L12 Fe3Ga (Pm-3m)
functional: r2SCAN meta-GGA
volume: 12.1 Å³ per atom
expt.: volume = 12.67 Å³/atom (diffraction)

NaCuHfSe3 (Pnma)
functional: Meep, on r²SCAN with the gap of HSE06
wire-grid extinction ratio at 193 nm: 31.7 dB
wire-grid transmittance at 193 nm: 26 %

BaZn2O3 (Immm)
functional: ensemble Monte Carlo (on r²SCAN's valleys corrected by HSE06)
maximum drift velocity of electrons: 1.88 10⁷ cm/s
field at which electrons reach 90% of their maximum velocity: 300 kV/cm
electron mobility along the field by Monte Carlo: 130 cm²/(V s)
mean energy of electrons at 300 kV/cm: 0.153 eV
mean velocity of electrons over their first 50 nm at 300 kV/cm: 1.63 10⁷ cm/s
drift velocity of electrons at 300 kV/cm: 1.70 10⁷ cm/s

HfNi2Si2 (I4/mmm)
functional: r2SCAN meta-GGA
shear modulus: 86 GPa
Young's modulus: 225 GPa